Simulation summary

| formula | symmetry | theory | remark | highest optical phonon frequency at Γ [cm⁻¹] | lab value |
|---|---|---|---|---|---|
| ZnAl2Te4 | I-4 | DFT-r2SCAN | without LO-TO splitting | 326 | - |
| In2AlN3 | P63mc | DFT-r2SCAN | without LO-TO splitting | 803 | - |
| cubic SrZrO3 | Pm-3m | PBE0 | without LO-TO splitting | 565 | - |
| Ba3NiO4 | Pbam | DFT-r2SCAN | without LO-TO splitting | 541 | - |
| BaGe7N10 | Pc | DFT-PBEsol | without LO-TO splitting | 949 | - |
| Cu2BeSiTe4 | I-42m | HSEsol | without LO-TO splitting | 483 | - |
| Na4Cu3FeO8 | R-3m | r2SCAN+U | without LO-TO splitting | 568 | - |
| BaSbO2Cl | Cmcm | r2SCANh | without LO-TO splitting | 610 | - |
| γ-CuMoO4 | - | r2SCAN+U | without LO-TO splitting | 981 | - |
| SrCaLaBiO6 | P21 | r2SCANh | without LO-TO splitting | 634 | - |
| Ba4Nb2WO12 | R3m | r2SCANh | without LO-TO splitting | 891 | - |
| K2Cu3Ge5O14 | P-1 | r2SCAN+U | without LO-TO splitting | 898 | - |
| chalcopyrite-type CuPN2 | - | r2SCANh | without LO-TO splitting | 1049 | - |
| Cd2SnGeP4 | I-4 | HSEsol | without LO-TO splitting | 385 | - |
| Dy2O3 | Ia-3 | PBE0 | without LO-TO splitting | 597 | highest zone-centre phonon = 589 cm⁻¹ (powder, Raman) |
| Ga2Al4O9 | P-3c1 | r2SCANh | without LO-TO splitting | 832 | - |
| Ca2Mn(OH)6 | P21/c | r2SCAN+U | without LO-TO splitting | 3757 | - |
| MgZn4O5 | P3m1 | DFT-r2SCAN | without LO-TO splitting | 646 | - |
| Y2W2O7 | I41/a | r2SCAN+U | without LO-TO splitting | 763 | - |
| α-Rh2O3 | - | DFT-PBEsol | without LO-TO splitting | 625 | - |
| SnO2 | P3121 | DFT-HSE06 | without LO-TO splitting | 848 | SnO2 (rutile, P42/mnm): highest zone-centre phonon = 782 cm⁻¹ (single crystal, B2g) |
| orthorhombic In2Mo3O12 | - | r2SCANh | without LO-TO splitting | 1028 | - |
| ScPaSe4 | R-3m | r2SCANh | without LO-TO splitting | 185 | - |
| petedunnite (CaZnSi2O6) | C2/c | DFT-r2SCAN | without LO-TO splitting | 1051 | - |